DFT results

Q: What does SevenNet-l3i5 (machine-learned potential) give for monoclinic Sc2AlIn2GaN6 (C2, no. 5)?
A: The bulk modulus is 159 GPa.

Task: estimate the SevenNet-l3i5 (machine-learned potential) result for rhombohedral Ti2NO (11-20) (R-3m, no. 166) (d_slab = 9.0 Å).
Answer: surface energy per unit area 1.91 J m⁻²

Q: What does DFT (LDA) give for a film, in (0001) orientation, of Tl (thickness of about 14 Å, with substitution of the outermost Tl by Cd)?
A: The N(E) within ~0.2 eV of EF is 0.632 states/eV per atom.

Task: estimate the HSE03 result for a Ta atom occupying a W lattice site (Ta_W) in tetragonal WMoO6 (P4mm, no. 99) (substituted fraction x = 1/4) (remark: doubtful: the cells may be in different spin or electronic states, so their differences needn't come from the stated change).
Answer: theoretical largest energy gap near the Fermi level 0.705 eV

Task: estimate the DFT-r2SCAN result for orthorhombic VGeSn (010) (Fdd2, no. 43) (d_slab = 6.7 Å).
Answer: N(E) within ~0.2 eV of EF 0.794 states/eV per atom, spin polarization near the Fermi level 34.80 % and max. atomic spin moment ms 2.278 μ_B

Task: estimate the DFT-PBEsol result for trigonal InAl3N4 (11-20) (P3m1, no. 156) (d_slab = 4.8 Å).
Answer: avg. NN distance rNN 1.865 Å, geometric slab thickness excluding atomic radii 3.672 Å and shortest interatomic distance 1.791 Å

Task: estimate the DFT-PBE result for a neutral vacant Ga site (Va_Ga) in cubic Ga4Sb3P (P-43m, no. 215) (periodic cell with 32 atoms).
Answer: average outward breathing displacement of the defect's nearest neighbours -0.261 Å and maximum host-atom displacement 0.352 Å

Task: estimate the DFT-PBEsol result for the (010) surface of Zn5S4Se (Cm) (3.8 Å film).
Answer: surface energy per unit area 0.40 J m⁻²

Task: estimate the AM05 result for a sheet of WMoTe4 (Cm) (1 layer).
Answer: electron affinity 3.62 eV

Task: estimate the PBE+D3(BJ) result for a Fe atom occupying a Nb lattice site (Fe_Nb) in trigonal NbWS2Se2 (P3m1, no. 156) (substituted fraction x = 1/4).
Answer: substitutional energy 1.35 eV

Q: What does PBE+D3(BJ) give for a freestanding sheet of rhombohedral WPBr (R3m, no. 160) (1L)?
A: The directionally averaged hole effective mass (harmonic mean) is 0.643 m₀.

Q: What does DFT (LDA) give for cubic Cs2PtF6 (Fm-3m, no. 225) (remark: doubtful)?
A: The directionally averaged hole effective mass (harmonic mean) is 7.186 m₀.

Q: What does PET-OMAD-S (machine-learned potential) give for SnSi2Ge3 (Imm2)?
A: The bulk modulus is 66 GPa.

Task: estimate the DFT-PBEsol result for a (110) film of AlSb (about 13 Å thick).
Answer: theoretical Eg^dir 1.147 eV

Task: estimate the EAM (force field) result for the (0001) surface of AuAg3 (P63/mmc) (7.2 Å film).
Answer: surface energy per unit area 0.94 J m⁻²

Q: What does PET-MAD-S 1.6 (machine-learned potential) give for trigonal HfZr2N3 (10-10) (P-3m1, no. 164) (d_slab = 8.3 Å)?
A: The surface energy per unit area is 2.57 J m⁻².

Q: What does r²SCAN0 give for monoclinic CoCl2 (C2/m, no. 12)?
A: The theoretical largest energy gap near the Fermi level is 5.586 eV, the theoretical occupied-unoccupied gap is 5.586 eV and the max. atomic spin moment ms is 2.728 μ_B.
Measurements on CoCl2 (R-3m) find an optical gap of 3.35 eV (single crystal, charge-transfer absorption edge). Measurements on CoCl2 (rhombohedral, R-3m) find an ordered moment of 3.1 μB (for Co, neutron diffraction).

Q: What does EAM (force field) give for trigonal Fe2PdCo3Ni3 (P31m, no. 157)?
A: The modulus of rigidity (Hill average) is 55.19 GPa, the E_VRH is 148.2 GPa, the highest zone-center phonon frequency of the computed cell is 264.3 cm-1 and the mixing enthalpy with respect to P3m1 FeCoNi and P3m1 PdCoNi is -13.21 meV atom⁻¹.

Q: What does DFT (LDA) give for cubic RbBr (110) (Pm-3m, no. 221) (d_slab = 11.2 Å)?
A: The surface energy per unit area is 0.24 J m⁻².

Task: estimate the DFT-PBEsol result for NiO (Fm-3m) (remark: not the ground state).
Answer: spin polarization near the Fermi level -18.85 % and max. atomic spin moment ms 1.022 μ_B
Experimentally, it has an ordered moment of 2 μB (for Ni, bulk).

Q: What does DFT-PBEsol give for ringwoodite (Mg2SiO4)?
A: The ΔHf is -2.88 eV/atom.
Experiment gives it a formation enthalpy of -2130 kJ/mol (298.15 K).

Task: estimate the DFT-PBEsol result for tetragonal Ti2CN (P4/mmm, no. 123).
Answer: ΔHf -1.48 eV/atom

Q: What does PET-OMAD-S (machine-learned potential) give for MgPb4SnSe4S2 (P2/m)?
A: The ΔHf is -0.63 eV/atom.

Task: estimate the DFT-PBE result for a Sn atom occupying a Ta lattice site (Sn_Ta) in rhombohedral Li2TaNbO6 (R-3, no. 148) (substituted fraction x = 1/4) (remark: doubtful).
Answer: substitutional energy 6.74 eV

Task: estimate the PET-OMat-S (machine-learned potential) result for orthorhombic In4GaP5 (Imm2, no. 44).
Answer: lowest Γ-point phonon frequency excluding acoustic modes (imaginary reported as negative) 55.89 cm-1

Q: What does PBE+D3(BJ) give for a freestanding sheet of 3R-InSe (2 monolayers)?
A: The cleavage energy is 0.31 J m⁻².

Task: estimate the DFT-PBE result for a neutral O vacancy (site 3 of 3) in SiO2 (I-4m2) (30-atom cell, O-rich) (remark: doubtful: it includes the strain energy of another functional's geometry).
Answer: formation energy 5.22 eV

Task: estimate the DFT (LDA) result for orthorhombic PtSn4 (110) (Ccce, no. 68) (d_slab = 11.2 Å).
Answer: theoretical energy gap 0.00 eV
In experiments on bulk PtSn4 (orthorhombic PtSn4 type, Ccce), the band gap is 0 eV (metallic, no gap).

Task: estimate the rev-vdW-DF2 result for rock-salt TiN (001) (Fm-3m, no. 225) (d_slab = 10.6 Å).
Answer: N(E) within ~0.2 eV of EF 0.442 states/eV per atom

Task: estimate the DFT-r2SCAN result for tetragonal AuGaAl (110) (P4mm, no. 99) (d_slab = 12.9 Å).
Answer: N(E) within ~0.2 eV of EF 0.308 states/eV per atom

Q: What does DFT-PBE give for KLiTi4O8 (F-43m)?
A: The unit cell dimension a is 8.780 Å.

Q: What does WC give for hexagonal TiNb3C2N2 (11-20) (P-6m2, no. 187) (d_slab = 4.6 Å)?
A: The N(E) within ~0.2 eV of EF is 0.822 states/eV per atom.